Calculated properties

## hexagonal cadmium(II) telluride, (10$\bar{1}$0) surface plane, d$_{slab}$ = 4.0 Å
PBEsol results
E$_{vac}$ − E$_{VBM}$: 5.34 eV
measured: CdTe (F-43m): ionisation energy 5.7 eV

## alpha-plumbous fluoride (space group Pnma, no. 62), (010) surface plane, d$_{slab}$ = 9.6 Å
r²SCAN results
E$_{vac}$ − E$_{VBM}$: 6.35 eV

## pyrite-type zinc diselenide, (110) surface plane, d$_{slab}$ = 4.4 Å
PBE0@PBE results
E$_{vac}$ − E$_{VBM}$: 6.27 eV

## 3R-gallium monoselenide, two-dimensional structure, 3-layer
PBE+D3(BJ) results
remark: doubtful
E$_{vac}$ − E$_{VBM}$: 5.25 eV
measured: GaSe (phase not stated): ionisation energy 5.4 eV

## hexagonal NaMo$_3$S$_3$ (space group P6$_3$/m, no. 176), (0001) surface plane, d$_{slab}$ = 4.4 Å
PBE results
E$_{vac}$ − E$_{VBM}$: 4.14 eV

## trigonal InGaP$_2$ (space group P3m1, no. 156), (11$\bar{2}$0) surface plane, d$_{slab}$ = 8.1 Å
PBE results
E$_{vac}$ − E$_{VBM}$: 5.43 eV

## chalcopyrite copper indium selenide (space group I$\bar{4}$2d, no. 122), (110) surface plane, d$_{slab}$ = 8.3 Å
PBE results
E$_{vac}$ − E$_{VBM}$: 5.01 eV
measured: CuInSe2 (I-42d): ionisation energy 5.65 eV (single crystal, (011) face, photoelectron spectroscopy)

## rhombohedral Sc$_3$AlN$_4$ (space group R$\bar{3}$m, no. 166), (11$\bar{2}$0) surface plane, d$_{slab}$ = 4.7 Å
SCAN results
E$_{vac}$ − E$_{VBM}$: 3.52 eV

## rhombohedral LiScS$_2$ (space group R$\bar{3}$m, no. 166), (11$\bar{2}$0) surface plane, d$_{slab}$ = 3.7 Å
PBEsol results
E$_{vac}$ − E$_{VBM}$: 6.28 eV

## beta-Ga2O3 (space group C2/m), (110) surface, 6.0 Å film
PBE0@PBE results
remark: doubtful: the cells may differ in a second way, such as a distortion that only some of them made, so their differences needn't come from the stated change
E$_{vac}$ − E$_{VBM}$: 9.01 eV

## tetragonal SrCaTi$_2$O$_6$ (space group I$\bar{4}$2m, no. 121), (100) surface plane, d$_{slab}$ = 10.9 Å
PBEsol results
E$_{vac}$ − E$_{VBM}$: 6.00 eV

## hexagonal InGaSe$_2$ (space group P6$_3$mc, no. 186), two-dimensional structure, 4-layer
PBE+D3(BJ) results
remark: doubtful
E$_{vac}$ − E$_{VBM}$: 5.64 eV